Computed values

- In$_{2}$RhRu (Fm$\bar{3}$m), no spin: r2SCAN meta-GGA bulk modulus B 179 GPa
- Ca$_{2}$Fe$_{3}$La$_{3}$O$_{12}$ (P1): r2SCAN meta-GGA theoretical density 5.73 g/cm3, energy above the lowest-energy combination of other phases 7 meV/atom, atomisation energy per atom 5.95 eV per atom
- MnFe3Ir3Pd (C2/m): r2SCAN meta-GGA maximum atomic magnetic moment μ$_{max}$ 3.83 Bohr magnetons, magnetization 0.00 T, magnitude of the spin polarization at the Fermi level 0.0 %, energy gain of the FM state over the most stable alternative spin configuration -54.4 meV per magnetic atom
- Al$_{2}$CaLa$_{2}$Mg (Amm2): r2SCAN meta-GGA cell volume per atom 30.8 Å^3/atom
- cubic perovskite AgMgF3 (Pm-3m): r2SCAN meta-GGA formation energy from the elements -2.76 eV per atom
- CrKO$_{8}$Ti$_{3}$ (Cm): r2SCAN meta-GGA maximum atomic magnetic moment μ$_{max}$ 2.34 Bohr magnetons, magnetization 0.00 T, energy gain of the FM state over the most stable alternative spin configuration -4 meV per magnetic atom
- BaCoNiO$_{4}$ (R$\bar{3}$): r²SCAN+U theoretical density 5.07 g/cm3, energy above the lowest-energy combination of other phases 115 meV/atom
- Cl$_{3}$CrRb (C2/c): PBE+U maximum atomic magnetic moment μ$_{max}$ 3.43 Bohr magnetons, magnetization 0.00 T, energy gain of the FM state over the most stable alternative spin configuration -21 meV per magnetic atom
- O$_{7}$Sr$_{3}$Tc$_{2}$ (I4/mmm): r²SCAN+rVV10 magnetic moment 0.00 μB/atom
- orthorhombic KTiF5 (Ima2, no. 46): r2SCAN meta-GGA theoretical density 2.97 g/cm3, atomisation energy per atom 5.01 eV per atom
- P$_{3}$RbZn$_{4}$ (P4/mmm): r2SCAN meta-GGA cell volume per atom 20.6 Å^3/atom; vs observed: volume 20.74 Å³/atom (200 K, diffraction)
- Cs$_{3}$MnO$_{5}$Si (Pmc2$_{1}$): r²SCAN+U formation energy from the elements -2.23 eV per atom
- AsEuRh (P6$_{3}$/mmc): r2SCAN meta-GGA theoretical density 8.46 g/cm3, energy above the lowest-energy combination of other phases 36 meV/atom, atomisation energy per atom 4.52 eV per atom, DOS at the Fermi level 1.06 per eV per atom
- AlGe$_{3}$O$_{8}$Rb (P$\bar{1}$): r²SCAN+rVV10 theoretical density 4.66 g/cm3, energy above the lowest-energy combination of other phases 18 meV/atom, atomisation energy per atom 5.25 eV per atom
- FeSe$_{6}$Ta$_{2}$ (P6$_{3}$/mcm): r²SCAN+rVV10 cell volume per atom 21.3 Å^3/atom
- FeHf$_{9}$Re$_{4}$ (P6$_{3}$/mmc): r2SCAN meta-GGA formation energy from the elements -0.28 eV per atom
- CuF$_{6}$Mn$_{2}$ (P$\bar{1}$): r²SCAN+U theoretical density 4.54 g/cm3, energy above the lowest-energy combination of other phases 23 meV/atom
- Ga$_{2}$NiRu (Fm$\bar{3}$m): DFT (PBE) theoretical density 9.39 g/cm3, energy above the lowest-energy combination of other phases 39 meV/atom, atomisation energy per atom 4.50 eV per atom, DOS at the Fermi level 0.48 per eV per atom
- K2CuInP2 (Ibam): r²SCAN+rVV10 cell volume per atom 23.2 Å^3/atom
- ICl3 (P-1): r²SCAN+rVV10 theoretical density 3.28 g/cm3, energy above the lowest-energy combination of other phases -80 meV/atom, atomisation energy per atom 1.70 eV per atom; vs observed: density 3.2 g/cm³
- F$_{3}$LiV (R$\bar{3}$m): r2SCAN meta-GGA theoretical density 4.03 g/cm3, energy above the lowest-energy combination of other phases 517 meV/atom, atomisation energy per atom 4.35 eV per atom
- ClLi$_{9}$Mn$_{2}$P$_{4}$ (I4/m), double counting: following, kelvin: 600: PBEsol+DMFT at 600 K share of the density of states projected onto magnetic ions at the poorer gap edge in dynamical mean-field theory (0 if there is no gap or a wide band sets it) 14 %
- Ga$_{5}$Ir$_{4}$Li$_{9}$ (P$\bar{3}$m1): r2SCAN meta-GGA theoretical density 8.13 g/cm3, atomisation energy per atom 3.61 eV per atom, DOS at the Fermi level 0.31 per eV per atom
- CsReF5 (C2/m): r2SCAN meta-GGA magnetic moment 0.00 μB/atom